r²SCAN+rVV10 gives cubic Li₆MgTe₄ (Fd3̄m) an energy separation to the next conduction band at the CBM of 0.00 eV, a smallest separation ΔE_min to the next band for near-edge hole states of 0.00 eV, a hole effective mass in the lightest direction of 0.92 m0, a hole effective mass in the heaviest direction of 0.92 m0, an energy separation between the VBM and the opposite-spin valence band edge of 0.00 eV and a separation ΔE between the top valence band and the next lower band at the hole band edge of 0.00 eV.
DD-RSH-CAM with spin-orbit coupling gives orthorhombic ordered In₀.₂Al₀.₈N (Cmc2₁) a calculated VBM–CBM gap of 4.82 eV. When In0.2Al0.8N (alloy, P63mc) is measured, the band gap is 4.24 eV (film, along c, 300 K, spectroscopic ellipsometry).
r²SCANh gives AgBi23Al8O48 (Pm) a volume of 15.1 Å³ per atom.
r²SCAN gives an O self-interstitial (Oᵢ) in hexagonal LaCuO₂ (P6₃/mmc) a binding energy Eb of one inserted O atom of 1.13 eV, a volume change on inserting one O atom of 1.9 Å3, an O-induced change in net cell magnetic moment (one atom added) of 2 Bohr magnetons and an abs(ΔV) for one added O atom of 1.9 Å3.